Simulation summary

CuPt-ordered In0.5Ga0.5P [R3m], Zn-for-In substitution, 1 in every 7 substituted
functional: PBE
calculated widest band gap in the vicinity of the Fermi level: 0.630 eV
calculated ε(lowest unoccupied) − ε(highest occupied): 0.000 eV
experiment: undoped In0.5Ga0.5P (CuPt-ordered, R3m): band gap 1.85 eV (298 K, ordered alloy, smallest gap observed)

trigonal MgHg2S2Se [P3m1], (11-20)-oriented surface, 4.2 Å slab
functional: PBE
CBM depth below vacuum: 3.47 eV

CsK3I2Br2 [I4/mmm]
functional: PET-OMat-S+D3(BJ) (machine-learned potential)
atomic volume: 43.8 Å³/atom

CdI2-type SnSe2, two-dimensional crystal, 2 ML
functional: HSE06@PBE
calculated smallest direct gap: 1.559 eV
experiment: bulk SnSe2 (CdI2 type (C6), P-3m1): smallest direct gap 1.62 eV (direct transition, optical absorption)

monoclinic ordered Ge1.5Si1.5N4 [Pm], In-for-Ge substitution (site 3 of 3), 1 in every 6 substituted
functional: r²SCAN
remark: doubtful: it includes the strain energy of another functional's geometry
energy of substitution: 3.46 eV

CSi4 [C2/m], (110) surface, 7.1 Å film
functional: LDA
remark: doubtful: it includes the strain energy of another functional's geometry
surface formation energy: 1.20 J/m²

orthorhombic ordered In0.5Ga0.5N [Pmn2_1], (100)-oriented surface, 10.2 Å slab
functional: HSE06@PBE
calculated band-gap energy: 1.64 eV
experiment: In0.5Ga0.5N (alloy, wurtzite, P63mc): band gap 1.75 eV (film, 295 K, optical absorption)

HP3-SiS2, As-for-S substitution, 25% As-doped
functional: HSE06@PBE
remark: doubtful
calculated ε(lowest unoccupied) − ε(highest occupied): 1.215 eV

orthorhombic Ge5Si [Imm2], (010)-oriented surface, hydrogen-terminated film, 6.0 Å thick
functional: PBE
CBM depth below vacuum: 3.44 eV

trigonal GeBiSb3Te7 [P3m1], neutral missing Sb atom (site 3 of 3), 36-atom supercell, elemental reference states
functional: MACE-MPA-0 (machine-learned potential)
remark: doubtful: it includes the strain energy of another functional's geometry
ΔEf: 0.70 eV

trigonal ordered In0.5Ga0.25Al0.25N [P3m1], (11-20)-oriented surface, 8.4 Å slab
functional: PBE
mean distance to the closest neighbouring atom: 1.954 angstrom
film thickness t from the outermost nuclear positions: 7.142 angstrom
shortest interatomic distance: 1.814 angstrom

cubic TiMg intermetallic [Pm-3m], (110)-oriented surface, 9.4 Å slab
functional: PBE
density of electronic states g(E) within roughly 0.2 eV on either side of the Fermi level: 1.349 states/eV per atom

orthorhombic ZrTi2O (zirconium titanium oxide) [Cmmm], W-for-Zr substitution (14-fold site), 12.5% W-doped
functional: PBE
lattice parameter along the a axis: 4.939 angstrom
b: 8.059 angstrom
unit-cell parameter c: 5.968 angstrom
⟨dNN⟩ (dopant site, 14-fold coordination): 3.067 angstrom
ΔV_atom/V_atom: -2.174 %

WSSe [P3m1], As substituting for S (site 3 of 4), 1 in 12
functional: rev-vdW-DF2
calculated widest band gap in the vicinity of the Fermi level: 0.407 eV
calculated ε(lowest unoccupied) − ε(highest occupied): 0.000 eV
experiment: WSSe (P3m1): optical gap 1.89 eV (film, 1 layer, 4 K, reflectance contrast and photoluminescence)

trigonal Li2HfF6 (lithium hafnium fluoride) [P-31m], (11-20)-oriented surface, 5.0 Å slab
functional: WC
calculated band-gap energy: 6.78 eV

tetragonal MoGeSi [I4mm]
functional: PBE
lattice parameter along the a axis: 3.277 angstrom
unit-cell parameter c: 8.086 angstrom
density: 7.523 g cm⁻³
mean distance to the closest neighbouring atom: 2.639 angstrom
shortest interatomic distance: 2.636 angstrom

trigonal Si3Ge2Sn [P3m1]
functional: r²SCAN
remark: doubtful
CBM effective mass: 0.15 m₀

hcp Y [P63/mmc], (10-11) surface, 8.2 Å film
functional: PBE
work function: 3.15 eV
experiment: Y (P63/mmc): work function 3.1 eV (photoelectric measurement)

rhombohedral CuZn intermetallic [R-3m], (10-10)-oriented surface, 3.8 Å slab
functional: PBEsol
work function: 4.35 eV

Al2PAs [P-4m2], neutral P vacancy, 32-atom cell
functional: LDA
remark: doubtful: the moment doesn't fit the electron count, so bands are partly filled on this k-mesh
total magnetization of the cell: 0.531 μB
maximum site-projected spin moment: 0.024 μB

orthorhombic Co3NiB2 (cobalt nickel boride) [Fmm2], (110)-oriented surface, 7.2 Å slab
functional: PBE
surface formation energy: 2.42 J/m²

CuNiZn2 [P4/mmm]
functional: LDA
density of electronic states g(E) within roughly 0.4 eV on either side of the Fermi level: 0.400 states/eV per atom

Ti2CN [R-3m], (11-20) surface, 6.0 Å film
functional: PBEsol
remark: doubtful: it includes the strain energy of another functional's geometry
surface formation energy: 3.67 J/m²

orthorhombic NiGe
functional: LDA
density of electronic states g(E) within roughly 0.4 eV on either side of the Fermi level: 0.340 states/eV per atom

tetragonal ordered Al0.5In0.5Sb [P-4m2]
functional: PBE
θD from elastic constants: 228.8 K

cubic HfFeSe (hafnium iron selenide) [F-43m]
functional: PBE
DOS(EF): 0.085 states/eV per atom
average band velocity magnitude at EF: 2.111 10⁵ m/s

triclinic Al4In2WO12 (aluminum indium tungsten oxide) [P1]
functional: PBE0
calculated band-gap energy: 5.07 eV

trigonal ordered Cd0.5Mg0.5Te [P3m1]
functional: PBE
atomic volume: 35.4 Å³/atom

WMo2, (010) film, about 9 Å thick ({110} on the underlying cubic axes)
functional: LDA
work function: 4.95 eV

Hf3InN4 [Pm-3m]
functional: r²SCAN
density of electronic states g(E) within roughly 0.4 eV on either side of the Fermi level: 0.263 states/eV per atom

W3S4Se2 [Cm], sheet, 2 layers
functional: LDA
CBM effective mass: 0.64 m₀

monoclinic ordered Zr0.5Ti0.5Si [P2_1/m], (010)-oriented surface, 7.3 Å slab
functional: revPBE
work function: 3.58 eV